formula  space group  case  measured  method  remark  volume [Å³ per atom]
NaAgH<sub>2</sub>O<sub>2</sub>  Pm  -  -  PBEsol  -  10.5
BiRuFe<sub>2</sub>O<sub>6</sub>  R3  (0001) biaxial strain, ε = +1%  -  PBEsol  doubtful  11.3
ordered Sn<sub>0.5</sub>Ge<sub>0.5</sub>  Cm  (001) biaxial strain, ε = -0.5%  -  PET-OMat-S (machine-learned potential)  -  23.9
GdZn<sub>2</sub>  P6/mmm  pressure: 3 GPa  -  PET-OMat-S (machine-learned potential)  -  20.0
IrAl<sub>4</sub>  C2/m  pressure: 10 GPa  -  CHGNet 0.3.0 (machine-learned potential)  -  14.1
MgCd2ZnTe4  Pm  at 3 GPa  -  PBEsol  -  30.4
SnCO4  P4/nbm  -  -  PBE  -  8.7
Zr2TaCo2Si3  Cmc21  -1.6% biaxial strain in the (001) plane  -  PET-OMat-S (machine-learned potential)  -  14.6
CdZnSeTe  R3m  -  -  r2SCAN  -  28.7
h-BN  P6<sub>3</sub>/mmc  -  volume = 9.04 Å³/atom (diffraction)  r2SCAN+rVV10  -  8.9
Lu<sub>2</sub>O<sub>3</sub>  P-3m1  -  Lu2O3 (I213): volume = 13.94 Å³/atom (diffraction)  PET-OMat-S (machine-learned potential)  -  12.7
ordered Sn<sub>0.25</sub>Si<sub>0.25</sub>Ge<sub>0.5</sub>  P3m1  (0001) biaxial strain, ε = -0.8%  -  PBE  -  25.5
rock-salt PbTe  Fm-3m  -  volume = 33.73 Å³/atom (diffraction)  PBE  -  35.6
tetragonal HfNbO4  No. 115  [001] axis strained uniaxially by +2%  -  PET-OMat-S (machine-learned potential)  -  11.3
ordered GeSe<sub>0.5</sub>Te<sub>0.5</sub>  P4/mmm  pressure: 1 GPa  -  r2SCAN  -  24.1
α-NaCoO<sub>2</sub>  -  -  -  PBEsol  -  9.3
GeC  P3m1  -  -  PBEsol+D3(BJ)  -  11.9
ScRuFe<sub>2</sub>O<sub>6</sub>  R3  -  -  SevenNet-l3i5 (machine-learned potential)  -  11.3
Cu<sub>3</sub>Sn  Pmmn  pressure: 9 GPa  Cu3Sn (Pmmn) at ambient pressure: volume = 14.05 Å³/atom (diffraction)  PBE  -  13.6
GeSe  P6<sub>3</sub>/mmc  -  GeSe (Pnma): volume = 22.91 Å³/atom (diffraction)  LDA  -  22.1
rutile TiO<sub>2</sub>  P4<sub>2</sub>/mnm  +1% uniaxial deformation along [001]  unstrained TiO2 (P42/mnm): volume = 10.41 Å³/atom (diffraction)  rSCAN  -  10.4
CsCl-type LaIn  Pm-3m  -  -  r2SCAN+rVV10  -  30.6
Sr<sub>2</sub>SnNbO<sub>6</sub>  P4/mmm  -  -  WC  -  13.7
Li16Sb2N8O  R-3  at 9 GPa  -  PET-OMat-S (machine-learned potential)  -  9.0